Calculated properties

AlB$_2$P$_2$As [Imm2], +0.5% (100) biaxial strain by r²SCAN -> atomic volume 15 A^3/atom
Nb [Fddd] by GAM -> atomic volume 19 A^3/atom; vs observed: Nb (Im-3m): volume = 18.07 Å³/atom (diffraction)
fergusonite YNbO4 [C2/c] by PET-OMAD-S (machine-learned potential) -> atomic volume 12 A^3/atom; vs observed: volume = 12.22 Å³/atom (diffraction)
Ta2AlC MAX phase [P63/mmc] by OFR2 -> atomic volume 14 A^3/atom
CsGeI$_3$ [R3m] by r²SCAN -> atomic volume 44 A^3/atom; vs observed: volume = 42.79 Å³/atom (293 K, diffraction)
AlAs, pressurized to 6 GPa by SCAN -> atomic volume 21 A^3/atom; vs observed: AlAs (F-43m) at ambient pressure: volume = 22.67 Å³/atom (diffraction)
HfTiCu [I4mm] by mBEEF -> atomic volume 17 A^3/atom
GaAs, +3.6% uniaxial deformation along [111] by LDA -> atomic volume 23 A^3/atom; vs observed: unstrained GaAs (F-43m): volume = 22.59 Å³/atom (diffraction)
TaNbV$_3$ [Cm] by HSE12s -> atomic volume 15 A^3/atom
Ca$_2$AuZn$_3$ [R$\bar{3}$m] by TPSS -> atomic volume 20 A^3/atom
Sb$_4$Se$_3$ [R$\bar{3}$m], pressurized to 1 GPa by optPBE-vdW -> atomic volume 29 A^3/atom
Nb$_2$V$_2$CN$_3$ [P2/m] by GGA-PBEsol -> atomic volume 10 A^3/atom